Calculated properties

compound, symmetry, system, functional, result, lab value
α-tungsten monoboride (110) surface, I41/amd, 6.7 Å thick film, r2SCAN meta-GGA, density of states within about 0.2 eV of the Fermi level 0.446 states/eV per atom, -
Zn3SO2 (110) surface, Cmc21, 10.4 Å thick film, DFT (PBE), ionization energy 6.36 eV, -
CsCl-type cobalt monoaluminide (110) surface, -, 10.1 Å thick film, EAM (force field), surface energy 1.33 J/m², -
titanium tantalum silicide TiTaSi4, C2, "Ga_Si (site 4 of 4), sublattice concentration 1/20", DFT (PBE), density of states within about 0.4 eV of the Fermi level 0.387 states/eV per atom, -
zinc selenite, Pnma, -, DFT (PBEsol), density 5.662 g/cm³; mean distance to the nearest neighbour 1.806 Å; lattice constant a 5.891 Å; lattice constant b 7.597 Å; lattice constant c 5.042 Å; mean distance from Zn to its 6 nearest neighbours 2.141 Å, "a = 5.921, b = 7.665, c = 5.038 Å (295 K, powder XRD, on the paper's own axes); ZnSeO3 (α): density 3.94 g/cm³"
YSc2N3, Cmcm, "(001) surface, 7.0 Å film", r2SCAN+D3(BJ)-ATM, surface energy 1.35 J/m², -
TaNbCN, P3m1, "neutral N_C, 36-atom supercell", DFT (PBE), mean outward shift of the defect site's first shell of neighbours 0.004 Å; largest shift of a host atom 0.014 Å, -
sodium molybdenum sulfide NaMo3S3, P63/m, "(0001) surface, 8.9 Å thick film", DFT (PBE), surface energy 0.95 J/m², -